DFT results

(311)-oriented Po surface (space group #221), film thickness 8.0 Å; r2SCAN; work function: 4.29 eV
(010)-oriented HfPtSi surface (space group #11), film thickness 7.8 Å; TM; work function: 4.54 eV
(010)-oriented Sb2Se3 surface (space group #11), film thickness 8.0 Å; SOGGA; ionization energy: 5.05 eV; vs experiment: Sb2Se3 (orthorhombic, Pbnm setting, Pnma): ionisation energy = 5.13 eV ((100) face, XPS valence band edge and secondary electron cut-off)
ullmannite-type IrSbSe (space group P213), (001) surface, 6.2 Å film; PBEsol; ionization energy: 4.77 eV
(001)-oriented TaSi surface (space group #198), film thickness 10.0 Å; BEEF-vdW; surface energy: 2.37 J/m2
Co3NiS8 (space group C2/m); LDA; density of states within about 0.4 eV of the Fermi level: 0.665 states/eV per atom
(110)-oriented Co2Ni3 surface (space group #139), film thickness 6.9 Å; HSE06 (remark: doubtful: the cells may be in different spin or electronic states, so their differences needn't come from the stated change); net magnetic moment: 1.28 μB/atom
Sn2GeSi9 (space group #25), neutral silicon-on-germanium antisite, 48-atom host supercell; HSE06; computed widest gap near the Fermi level: 0.521 eV; computed gap between filled and empty levels: 0.521 eV